crystal & symmetry & case & observed & theory & remark & result \\
\hline
Zr2PtS6 & P-31m & +1% equibiaxial strain in (0001) & - & r²SCAN+D3(BJ) & - & photon energy at which the absorption coefficient reaches 10 μm⁻¹ 1.752 eV; reflectance R at λ = 589 nm 40.23 %; refractive index at 589 nm 3.821; k at 589 nm 1.527; refractive index at 193 nm 1.775; k at 193 nm 1.667 \\
In4GaBN6 & P3 & - & - & SevenNet-l3i5+D3(BJ) (machine-learned potential) & without LO-TO splitting & highest phonon wavenumber at q = 0 (without LO–TO splitting) 832 cm⁻¹ \\
NbMoCo10 & P312 & 1.5 GPa & - & r²SCAN & - & unit-cell parameter a 4.390 angstrom; lattice constant c 8.263 angstrom; crystallographic density Dx 9.370 g/cc; average nearest-neighbour interatomic distance 2.490 angstrom; mean distance between the molybdenum site and the 12 closest atoms 2.528 angstrom \\
Al3BAs3Sb & Amm2 & - & - & MACE-MPA-0 (machine-learned potential) & - & incompressibility 77 GPa \\
monostrontium ruthenate & P6_3mc & 5 GPa & - & r²SCAN & - & electronic density of states near the Fermi level (within about 0.2 eV) 0.662 states/eV per atom \\
Zr4CrN5 & R-3m & +3.6% uniaxial strain along [0001] & - & GGA-PBEsol & doubtful & net magnetic moment μ 0.2 μB/atom \\
C18H16N2O4 & P-1 & - & - & EV93 & doubtful & electron effective mass 3.37 m_0 \\
PdIn & C2/m & - & PdIn (Pm-3m): formation enthalpy = -122.8 kJ/mol (powder, 320 K, liquid-tin solution calorimetry) & r²SCAN & - & formation enthalpy -0.6 eV/atom \\
YRh2B2C & I4/mmm & 10 GPa & - & HSE & without LO-TO splitting & highest phonon wavenumber at q = 0 (without LO–TO splitting) 1356 cm⁻¹ \\
LaHfNO2 & Pmma & - & - & GGA-PBEsol & doubtful: two programs disagree under PBEsol & electron effective mass 0.51 m_0 \\
Ti2IrRhCo2Al2 & P-4m2 & - & - & PET-OMat-S (machine-learned potential) & without LO-TO splitting & highest phonon wavenumber at q = 0 (without LO–TO splitting) 374 cm⁻¹ \\
BaGa2Se4 & Cccm & +1.5% biaxial strain in the (010) plane & - & LDA & - & electron effective mass 0.39 m_0 \\
Cs2K3AuO2Te & P-4m2 & - & - & HSE & - & average volume per atom 34 Å³ per atom \\
NbZn2 & I4/mmm & - & - & PET-OMat-S (machine-learned potential) & - & Hill shear modulus 58.48 GPa; E_VRH 150.5 GPa; Poisson's ratio (Voigt–Reuss–Hill average) 0.287; longitudinal wave velocity of the polycrystalline aggregate 4.979 km/s; vt (polycrystal) 2.722 km/s; Debye temperature derived from elastic moduli 361.0 K \\
MgZnTe2 & Pm & - & - & GGA-PBEsol & - & average volume per atom 31 Å³ per atom \\
Ba4Fe & Pm-3m & - & - & WC & - & electronic density of states near the Fermi level (within about 0.2 eV) 1.077 states/eV per atom; near-EF spin polarization -21.17 %; largest on-site spin moment 2.668 μ_B \\